Computed values

MgPtO4H2 in P63/m was studied in r²SCAN, where its shear modulus equals 31 GPa and its Young's modulus equals 78 GPa.

The (012) surface of TaNiP in Pnma (no spin) was studied in PBEsol, where its work function equals 4.4 eV.

Pt2Zr5N4 in P-3m1 was studied in r²SCAN, where its bulk modulus equals 220 GPa.

Within r2SCAN+rVV10, the (0001) surface plane of BiSI (bismuth sulfoiodide) in P-3m1 is found to have an ionization energy of 6.1 eV. In the lab, BiSI (Pnma) shows an ionisation energy of 6.1 eV (approximate, BiOI contamination on sample surface).

Within PBEsol, SnZr3HfB2N2(10-13) in P63mc is found to have a surface energy of 2.2 J/m².

Ni2SbTe2 in P63/mmc was studied in r²SCAN, where its volume equals 22 Å³ per atom. As measured, it has a volume of 20.75 Å³/atom (diffraction).

MnAs2O6 in P-31m was studied in r²SCAN, where its shear modulus equals 75 GPa and its Young's modulus equals 194 GPa.

HfW2O8 (hafnium tungstate) in P213 was studied in HSE06, where its calculated least direct gap equals 5.54 eV and its calculated band gap with spin-orbit coupling equals 5.40 eV.

PtPbBr6 in C2/c was studied in r²SCAN, where its electronic permittivity by r2SCAN equals 5.64.

MgF2 (magnesium fluoride) in P2/m was studied in HSE06, where its calculated least direct gap equals 9.20 eV. In experiments on MgF2 (P42/mnm), the band gap is 12.4 eV (reflectance).

ordered Ga0.25Al0.75N in P3m1 was studied in r²SCAN, where its shear modulus equals 127 GPa and its Young's modulus equals 317 GPa.

ordered GeTe0.4S1.6 in I-4 was studied in r²SCAN, where its calculated least direct gap equals 2.03 eV.